Computed values

- Mg15 O32 Sc1 Si7 Y1 in No. 8: r²SCAN0 density ρ 3.70 g/cm^3, energy relative to competing phases 84 meV per atom
- Be1 Ca7 Mn8 O48 Te8 in No. 1: r²SCAN+U heat of formation -1.99 eV atom⁻¹
- As7 Be8 Eu1 Ge1 Na7 O32 in No. 5: DFT-r2SCAN bulk modulus 67 GPa
- beryllium nitride Be3N2 in No. 194: DFT-r2SCAN heat of formation -1.19 eV atom⁻¹; vs measured: formation enthalpy -136.5 kcal/mol (β, hexagonal, 298 K)
- cadmium zinc aluminum selenide Cd3Zn7Al4Se15 in No. 1: r²SCANh calculated smallest direct band-gap energy E_g,dir 2.92 eV, density ρ 4.85 g/cm^3, energy relative to competing phases 40 meV per atom
- F4 In1 O2 V1 in No. 13: r²SCAN+rVV10 modulus of rigidity (G) 29 GPa, Young modulus 69 GPa
- AgAuF4 in Cmc21: r²SCAN+rVV10 V/N 14.8 A^3/atom; vs measured: AgAuF4 (I4/mcm): volume 15.12 Å³/atom (diffraction)
- LaRuAl intermetallic in No. 62: DFT-r2SCAN V/N 20.6 A^3/atom
- Mg1 O5 Si2 in No. 60: PBE0 calculated smallest direct band-gap energy E_g,dir 7.23 eV, density ρ 3.00 g/cm^3, energy relative to competing phases 127 meV per atom
- cesium thallium bismuth telluride Cs2TlBiTe3 in No. 198: r²SCAN+rVV10 V/N 42.7 A^3/atom
- titanium nitride Ti5N4 in No. 164, (10-13) surface: DFT-r2SCAN E_vac − E_F 3.24 eV
- N3 O2 P1 Si1 Th1 in No. 14: DFT-r2SCAN net spin moment 0.00 Bohr magnetons per atom
- Cu2CdSiSe4 in Pmn21: DFT-r2SCAN net spin moment 0.00 Bohr magnetons per atom
- yttrium aluminum carbide Y3AlC3 in No. 62, neutral Al vacancy, Al-rich: DFT-r2SCAN formation energy 4.05 eV
- zirconium rhenium aluminum carbide Zr36ReAl17C18 in No. 38: DFT-r2SCAN (remark: the magnetic order is undecided) net spin moment 0.01 Bohr magnetons per atom
- Lu1 O9 Sb3 in No. 11, Ag interstitial: DFT-r2SCAN relaxation volume of one Ag interstitial 20.1 Å^3, difference in total cell magnetic moment (with minus without one interstitial Ag atom) 0.00 μB
- chromium nickel boride CrNiB3 in No. 63, (170) surface: DFT-r2SCAN surface energy σ 2.07 J/m^2
- Au2 C1 N1 Nb4 Tl1 in No. 160: DFT-r2SCAN heat of formation -0.48 eV atom⁻¹
- Sn in I4/mmm: r²SCAN+rVV10 calculated bandgap energy 0.00 eV; vs measured: Sn (α): band gap 0.0 eV (0 K, direct)
- K2W4O13 in P-3: DFT-r2SCAN modulus of rigidity (G) 53 GPa, Young modulus 134 GPa
- TaPd10Cu4 intermetallic in No. 87: DFT-r2SCAN bulk modulus 181 GPa
- Hf7 N7 Te3 in No. 147: DFT-r2SCAN heat of formation -1.62 eV atom⁻¹
- Na6TaSbS8 in P-4: r²SCAN+rVV10 modulus of rigidity (G) 7 GPa, Young modulus 19 GPa
- NaLa4Rh6Ga6 intermetallic in No. 229, (211) surface: DFT-r2SCAN surface energy σ 1.18 J/m^2
- Rh1 S3 Sb1 in No. 62: HSE06+D3 calculated bandgap energy 1.13 eV
- beryllium tantalum nitride Be3TaN3 in No. 194: DFT-r2SCAN modulus of rigidity (G) 211 GPa, Young modulus 500 GPa
- Ni5Cu2Zn6 intermetallic in No. 217: DFT-r2SCAN net spin moment 0.00 Bohr magnetons per atom
- silver gallium telluride AgGa2Te4 in No. 166: r²SCAN+rVV10 V/N 30.2 A^3/atom
- potassium copper indium sulfide KCuIn2S4 in No. 121: r²SCAN+rVV10 heat of formation -0.75 eV atom⁻¹
- ZrAl2 in Imma: DFT-r2SCAN net spin moment 0.00 Bohr magnetons per atom
- Li2Mg22N7F25 in P4/mmm: r²SCAN+rVV10 modulus of rigidity (G) 84 GPa, Young modulus 201 GPa
- ordered Hf1.5Zr0.5O3 in No. 35: DFT (LDA) V/N 10.6 A^3/atom